First-principles data

- monoclinic Bi1 Ge2 S5 Sb1 (Cm): PET-MAD-S 1.6 (machine-learned potential) mean atomic volume 25.0 Å^3/atom
- trigonal Ca3 S2 Te1 (P-3m1): r²SCAN mean atomic volume 26.1 Å^3/atom
- KCaP (P-62m): GGA-PBEsol mean atomic volume 27.1 Å^3/atom
- monoclinic Ge1 Hf1 P4 Sn2 (Cm): PET-MAD-S 1.6 (machine-learned potential) mean atomic volume 26.6 Å^3/atom
- tetragonal Ge1 Li2 Pb1 S4 (I-42m), +1.2% uniaxial strain along [001]: PET-OMAD-S (machine-learned potential) mean atomic volume 20.4 Å^3/atom
- tetragonal Co1 Fe2 Ge1 (P4/mmm), -1% biaxial strain in the (100) plane: HSE mean atomic volume 12.7 Å^3/atom
- LaCuO (P4/nmm): HSE mean atomic volume 20.3 Å^3/atom
- trigonal O6 Sc2 Sr1 Ti1 (P-3m1): r²SCAN mean atomic volume 13.0 Å^3/atom
- orthorhombic Al4 Ba1 Pd2 Sr1 (Amm2): PET-OMAD-S (machine-learned potential) mean atomic volume 22.8 Å^3/atom
- rhombohedral Al1 Ga3 P3 Sb1 (R3m): PET-OMat-S (machine-learned potential) mean atomic volume 23.0 Å^3/atom
- cubic Cu2 Sn1 (Fm-3m): r²SCAN mean atomic volume 17.9 Å^3/atom
- Sc2AsTe (R-3m): HSE mean atomic volume 22.7 Å^3/atom
- gallium antimonide (GaSb): rev-vdW-DF2 mean atomic volume 30.1 Å^3/atom
- GeSn2 (P3m1): GFN1-xTB (tight binding) mean atomic volume 30.4 Å^3/atom
- trigonal Al1 Ga4 N6 Y1 (P3m1): r²SCAN mean atomic volume 12.2 Å^3/atom
- Ti2Sn (I4/mmm): N12 mean atomic volume 17.8 Å^3/atom; vs experiment: Ti2Sn (P63/mmc): volume = 17.81 Å³/atom (diffraction)
- rhombohedral Al3 As3 Bi1 Ga1 (R3m): GGA-PBEsol mean atomic volume 24.8 Å^3/atom
- trigonal As3 Ga2 In2 Sb1 (P3m1), -1% biaxial strain in the (0001) plane: rev-vdW-DF2 mean atomic volume 27.3 Å^3/atom
- tetragonal Cu1 Ir1 Ti4 (P4/mmm): HSE mean atomic volume 15.3 Å^3/atom
- rhombohedral Al2 As5 In5 P2 (R3m): r²SCAN mean atomic volume 26.0 Å^3/atom
- monoclinic Cd1 S2 Zn1 (Cm): HSE mean atomic volume 22.6 Å^3/atom
- tetragonal In2 Ir1 Rh1 (P4/mmm): r2SCAN+SOC mean atomic volume 16.6 Å^3/atom
- orthorhombic Ge2 La1 Sc1 (Amm2): GGA-PBEsol mean atomic volume 22.7 Å^3/atom
- Pt7Ni (Fm-3m): N12 mean atomic volume 14.7 Å^3/atom